compound  symmetry  system  method  remark  result  lab value
CdGa2GeN4  I-4, no. 82  -  DFT-PBEsol  -  calculated minimum vertical band gap 0.907 eV  -
iron(II) sulfide  P4/nmm, no. 129  -  rev-vdW-DF2  -  formation energy from the elements -0.62 eV/atom  FeS (α, P-62c): formation enthalpy = -0.5182 eV/atom (298 K)
MgSnS2  P-6m2, no. 187  -  rev-vdW-DF2  -  formation energy from the elements -0.81 eV/atom  -
Fe2CoPt2  I4mm, no. 107  -  PET-OMat-S (machine-learned potential)  -  formation energy from the elements -0.14 eV/atom  -
W5S6Se4  Cm  -2.4% biaxial strain in the (001) plane  DFT (LDA)  doubtful  average electron effective mass 0.53 m₀  -
SrSe2  I4/mmm  -  DFT (LDA)  without LO-TO splitting  top zone-centre optical mode 242 cm-1  -
IrCu2NiAl4  Pmm2, no. 25  -  DFT-PBEsol  -  cell volume per atom 12.8 Å³/atom  -
Mg2PdZn  P4/mmm, no. 123  -2% uniaxial strain along [110]  DFT-PBEsol  doubtful  average electron speed at the Fermi level 9.113 10⁵ m/s; strain-induced change in total energy 2.751 meV per atom  -
MoSTe  Cm, no. 8  +1.5% uniaxial strain along [001]  PBE0@PBE  -  calculated minimum vertical band gap 2.050 eV  -
GeBi3SbTe7  P3m1  -  DFT (LDA)  doubtful: the gap is so narrow that the bands may be inverted  directionally averaged hole effective mass (harmonic mean) 0.057 m₀  -
lead sulfide  -  nanosheet, on the lattice of PbSe  HSE06@PBE  -  calculated band gap 2.23 eV  -
Tl2S  -  sheet  WC  -  E_vac − E_VBM 4.74 eV  -
MnFe4Co3  Cmm2, no. 35  -1.5% biaxial strain in the (001) plane  DFT-PBE  -  longest Fe bond length in the first coordination shell 2.478 Å; out-of-plane strain ε⊥ for the (001) orientation 1.054 %  -
W2SeTe3  P3m1, no. 156  at 2 GPa  PBE+D3(BJ)-ATM  -  calculated band gap 0.54 eV  -
chromium oxybromide  -  nanosheet, +1.5% biaxial strain in its plane  DFT-PBEsol  -  E_vac − E_VBM 5.28 eV  -
MoCu3  P-6m2, no. 187  -  PET-OMat-S (machine-learned potential)  -  formation energy from the elements 0.20 eV/atom  -
EuIn2As2  P63/mmc, no. 194  -  DFT-r2SCAN  -  magnetic moment 1.40 μ_B/atom  saturation moment per atom = 1.4 μB (hexagonal, single crystal, in a saturating field, 5 K, SQUID magnetisation)
tetragonal platinum(II) sulfide  -  -1% biaxial strain in the (001) plane  SevenNet-0 (machine-learned potential)  -  strain-induced change in total energy 1.269 meV per atom; mean in-plane stress (negative in compression) -1.085 GPa  -
Ta3V  P2/m, no. 10  +1.6% biaxial strain in the (001) plane, other dimensions held  DFT-PBEsol  -  average nearest-neighbour interatomic distance 2.772 Å; minimum distance from Ta to its nearest neighbors 2.761 Å; longest Ta bond length in the first coordination shell 3.345 Å  -
W2GeSi3  Cmmm, no. 65  at 2.5 GPa  DFT-PBEsol  -  longest Si bond length in the first coordination shell 2.665 Å; ΔV/V -1.096 %  -
In4Al4P4Sb3As  R3m, no. 160  -0.5% biaxial strain in the (0001) plane  DFT-r2SCAN  -  cell volume per atom 26.4 Å³/atom  -
RuCoSi4  P4/mmm, no. 123  at 16 GPa  DFT-r2SCAN  -  D(E) averaged from about 0.2 eV below to about 0.2 eV above EF 0.319 states/eV per atom  -
WMo  R3, no. 146  -2.4% biaxial strain in the (10-10) plane  DFT-r2SCAN  -  cell volume per atom 15.7 Å³/atom  -
Ta3Nb2VN6  P3, no. 143  +2.4% biaxial strain in the (0001) plane, other dimensions held  DFT-PBE  -  D(E) averaged from about 0.4 eV below to about 0.4 eV above EF 0.171 states/eV per atom; strain-induced change in total energy 26.66 meV per atom; mean in-plane stress (negative in compression) 15.11 GPa  -